DFT results

Mg₂CdZnS₄ (Pm), +1.5% biaxial strain in the (010) plane; PBEsol; electron band mass: 0.19 mₑ
Cd₄Se₃Te (P3m1), +3% uniaxial strain along [0001]; bond-order (force field); energy relative to the unstrained structure: 4.894 meV/atom; uniaxial stress (tension positive): 1.818 GPa
VPdGe (P4/nmm); PBEsol; formation energy: -0.31 eV/atom
alpha′-Ag₃In (Pm-3m); revPBE; mean atomic volume: 19.8 Å³/atom [observed: volume = 17.79 Å³/atom (diffraction)]
HfSnSi₂O₈ (I-4m2); PBE; mean atomic volume: 11.0 Å³/atom
Na₂Mg₂CS (P4mm); r2SCAN; orientationally averaged effective hole mass (harmonic average): 1.025 mₑ
chalcopyrite CuGaTe₂; PBE0; theoretical minimum direct band gap: 1.928 eV [observed: band gap = 1.23 eV (chalcopyrite)]
K5AgS3 (P-62m), +3% biaxial strain in the (0001) plane, other dimensions held; HSE06@PBE; theoretical bandgap: 2.02 eV
MnFeCo₃Ni₃ (P4mm), +2.25% biaxial strain in the (001) plane; PBEsol; a: 3.562 angstrom; length of lattice vector c: 6.786 angstrom; crystal density: 8.944 g/cm^3; mean NN distance: 2.442 angstrom; shortest center-to-vertex distance in the Co coordination polyhedron: 2.418 angstrom; maximum distance from Co to its first-shell neighbors: 2.518 angstrom
Co2Cu (I4/mcm), at 9 GPa; PBE; a: 5.506 angstrom; length of lattice vector c: 4.486 angstrom; crystal density: 8.862 g/cm^3; mean NN distance: 2.222 angstrom; shortest center-to-vertex distance in the Co coordination polyhedron: 2.211 angstrom; maximum distance from Co to its first-shell neighbors: 2.399 angstrom
Pb₂ZrTiO₆ (Pmm2), +0.5% biaxial strain in the (001) plane; SCAN (remark: doubtful); orientationally averaged effective hole mass (harmonic average): 0.550 mₑ
tetragonal Sr₃Ru₂O₇, -1.2% uniaxial strain along [001]; PBEsol; average DOS within approximately ±0.4 eV of the Fermi level: 0.440 states/eV per atom; spin polarisation near the Fermi level: -17.69 %; maximum spin magnetic moment on a single atom: 1.256 μB; energy relative to the unstrained structure: 0.599 meV/atom; uniaxial stress (tension positive): -2.218 GPa
HgSnCO (R3m); r2SCAN; mean atomic volume: 16.7 Å³/atom
SnSi₃CGe₃ (Pmm2); r2SCAN; average DOS within approximately ±0.2 eV of the Fermi level: 0.102 states/eV per atom
rutile-type MgF₂, +1.6% uniaxial strain along [110]; PBE (remark: without LO-TO splitting); top zone-centre optical mode: 485 1/cm [observed: unstrained MgF2 (P42/mnm): highest zone-centre phonon = 515 cm⁻¹ (polarized Raman scattering at room temperature)]
PdNiGeSi (P21/m), +3% biaxial strain in the (001) plane; CHGNet 0.3.0 (machine-learned potential); mean atomic volume: 14.5 Å³/atom
MgCd₃Zn₃Se₇ (R3m); SCAN; theoretical bandgap: 1.31 eV
ZrSnS₄, two-dimensional (2D) nanosheet, +2.4% uniaxial strain in its plane, at right angles to a shortest lattice vector; PBEsol; energy relative to the unstrained structure: 3.358 meV/atom; in-plane uniaxial stress (+ tensile, − compressive): 1.292 N/m
VTaO₄ (Cmmm), +2.4% uniaxial strain along [001]; PBE; spin polarisation near the Fermi level: 98.12 %; maximum spin magnetic moment on a single atom: 1.796 μB; energy relative to the unstrained structure: 6.110 meV/atom; uniaxial stress (tension positive): 6.327 GPa
TaNbN₂ (Imm2), -2% biaxial strain in the (100) plane; PBEsol; a: 2.968 angstrom; b-axis length: 5.616 angstrom; length of lattice vector c: 4.973 angstrom; crystal density: 12.10 g/cm^3; mean NN distance: 2.180 angstrom; shortest center-to-vertex distance in the N coordination polyhedron: 2.180 angstrom
GeZrO₃ (Amm2); SevenNet-l3i5 (machine-learned potential); formation energy: -2.28 eV/atom
AlSb (F-43m), -1.5% biaxial strain in the (001) plane; PBE0@PBE; theoretical bandgap: 2.25 eV [observed: unstrained AlSb (F-43m): band gap = 1.58 eV (indirect)]
CrNbS₄ (P-6m2), at 6 GPa; rVV10 (remark: doubtful); lowest Γ-point phonon frequency excluding acoustic modes (imaginary reported as negative): 39.38 1/cm
SiGe (I-4m2); PBEsol; orientationally averaged effective hole mass (harmonic average): 0.144 mₑ
GdCo3B2 (P6/mmm); PBE; total magnetic moment per atom: 1.15 Bohr magnetons per atom [observed: saturation moment per atom = 1.15 μB (magnetization)]
RbAgCl₂ (P-3m1); PW91; mean atomic volume: 28.3 Å³/atom
Al₂PAs (P-4m2), on the lattice of Ga2PAs; rev-vdW-DF2; lowest Γ-point phonon frequency excluding acoustic modes (imaginary reported as negative): 119.4 1/cm
CrBr₃ (R-3), -1.5% biaxial strain in the (0001) plane; r2SCAN+rVV10; total magnetic moment per atom: 0.75 Bohr magnetons per atom [observed: unstrained CrBr3 (R-3): saturation moment per atom = 0.7125 μB (single crystal, 2 K, magnetometry)]
Hg₆PAs₃ (R-3m); PBE; mean atomic volume: 26.9 Å³/atom
dolomite-type BaB₂TiO₆, +3% uniaxial strain along [0001], other dimensions held; PBEsol; mean NN distance: 1.576 angstrom; shortest center-to-vertex distance in the O coordination polyhedron: 1.379 angstrom; maximum distance from O to its first-shell neighbors: 1.379 angstrom
CdHg₄S₅ (I-4m2), +1.5% uniaxial strain along [110]; PBE; theoretical bandgap: 0.00 eV
ZnAl₂ZrN₄ (Pm); GW (G0W0 from PBE); theoretical bandgap: 3.54 eV